Simulation summary

PET-OMat-S (machine-learned potential) gives calcite-type MgCO3 (+2.4% strain applied along the [11-20] axis) a strain energy per atom of 3.510 meV per atom and a uniaxial stress (+ tensile, − compressive) of 4.649 GPa.

In the lab, unstrained AlAs (zincblende, F-43m) shows a density of 3.76 g/cm³ (calculated from lattice parameter). DFT-PBEsol predicts that rock-salt AlAs (Fm-3m) (-1.5% biaxial strain in the (001) plane) has a volumetric mass density of 4.788 g/cm³, an average nearest-neighbor distance ⟨dNN⟩ of 2.586 Å, a shortest As–neighbor distance in the first coordination shell of 2.586 Å, a d_max from As to its first coordination shell of 2.642 Å and an out-of-plane strain normal to (001) of 0.617 %.

Experimentally, Au (Fm-3m) has a volume of 16.88 Å³/atom (293 K, diffraction). RPBE gives body-centered cubic Au an atomic volume of 19 Å3/atom.

rigid-ion Morse (force field) gives Sn2GeSiO8 (I-4) an atomic volume of 10 Å3/atom.

PET-OMat-S+D3(BJ) (machine-learned potential) gives RbOH (Cmcm) (under biaxial strain of -1% in the (001) plane) (remark: without LO-TO splitting) a maximum zone-center phonon frequency (no LO-TO splitting) of 3729 cm⁻¹.

BLYP gives ZnMnPI (Cm) (remark: doubtful: it includes the strain energy of another functional's geometry) a formation energy per atom of -0.2 eV/atom.

DFT-PBE gives ordered Hf0.5Ti0.5Ge (Amm2) (shear strain of +4.5% between the [001] and [100] directions) a calculated Eg of 0.0 eV.

DFT-PBEsol gives a sheet of MgCdCl4 (+2% uniaxial strain in its plane, at right angles to a shortest lattice vector) a CBM depth below vacuum of 3.7 eV.

Measurements on Cd0.8Zn0.2Te (alloy, F-43m) find an optical gap of 1.57 eV (300 K, transmission cut-on energy, optical transmission). PBE+D4 predicts that ordered Cd0.8Zn0.2Te (Imm2) (under biaxial strain of -4.5% in the (001) plane) has a calculated Eg of 0.6 eV.

MACE-MPA-0 (machine-learned potential) gives MnCoSb4 (P2/m) (-1% uniaxial strain along [100]) an atomic volume of 21 Å3/atom.

LDA (VWN) predicts that 1T-TiSe2 (P-3m1) has a N(E) within ~0.2 eV of EF of 0.326 states/eV per atom and an average electron speed at the Fermi level of 4.253 10⁵ m/s.

DFT (r2SCAN) gives Mo4SeTe7 (P3m1) (+1.5% biaxial strain in the (0001) plane) (remark: doubtful: the gap is so narrow that the bands may be inverted) an electron band mass of 0.76 m0.